AMSET without the carriers' screening of phonons (r²SCAN's bands fitted to HSE06's, with spin-orbit coupling) run on Cu2 In2 S6 Si1 (C2), temperature: 600, bands: hse06, carriers: holes, doping: 19 finished: Seebeck coefficient with 10¹⁹ holes per cm³ at 600 K by AMSET = 511 μV/K, peak power factor with holes at 600 K by AMSET = 9.1 μW/(cm K²), peak power factor with holes at 600 K by AMSET along the best axis = 12.6 μW/(cm K²), ratio of the best axis's peak power factor with holes at 600 K by AMSET to the worst axis's at that doping = 2.5, peak figure of merit with holes at 600 K for an assumed lattice = 0.42
r²SCAN run on C1 N4 Ti5 (R-3m) finished: resistivity at 300 K of a square wire 8 nm wide in r2SCAN, with any correction for spin-orbit coupling = 28.2 μΩ cm, Drude lifetime of the electrons at 300 K in r2SCAN, with any correction for spin-orbit coupling = 6.1 fs, phonon-limited resistivity at 77 K by Ziman's formula in r2SCAN, with any correction for spin-orbit coupling = 1.28 μΩ cm, plasma energy in r2SCAN, with any correction for spin-orbit coupling = 6.48 eV, rise of the phonon-limited resistivity with temperature at 300 K = 0.450 % per K, ratio of the highest to the lowest resistivity by direction in r2SCAN, with any correction for spin-orbit coupling = 1.06
r²SCAN+U+V (U and V by linear response) run on MgMnTe2 (P-4m2), element: Mn finished: largest moment of an atom by r2SCAN+U+V = 4.61 μB
r²SCAN run on Mo1 Nb3 (Fm-3m) finished: density = 9.00 g/cm³, energy above competing phases = 21 meV/atom, cohesive energy = 6.29 eV/atom, states at Fermi level = 1.08 per eV per atom
Boltzmann equation in PBEsol run on Ca2 O1 Sb2 Sr2 (I4/mmm), temperature: 300 finished: mean lattice thermal conductivity at 300 K by the Boltzmann equation in PBEsol = 3.51 W/(m K), lattice thermal conductivity in its worst direction at 300 K by the Boltzmann equation in PBEsol = 1.55 W/(m K), ratio of the best direction's lattice thermal conductivity to the worst's at 300 K by the Boltzmann equation in PBEsol = 2.90, mean width of the phonons, as a share of their frequency, at 300 K by the Boltzmann equation in PBEsol = 3.39 %, share of the lattice thermal conductivity that is tunnelling between modes at 300 K by the Boltzmann equation in PBEsol = 4.31 %
r²SCAN+U run on C1 Li1 Mn1 Na2 O7 P1 (P1) finished: density = 2.93 g/cm³, energy above competing phases = 23 meV/atom
HSE06 run on Cu1 Hf1 Rb1 Se3 (Cmcm) finished: calculated least direct gap = 1.16 eV [expt.: band gap 1.2 eV (powder, diffuse reflectance)]
r²SCAN+rVV10 run on Y2N (R-3m), (10-14) surface finished: surface energy = 1.18 J/m²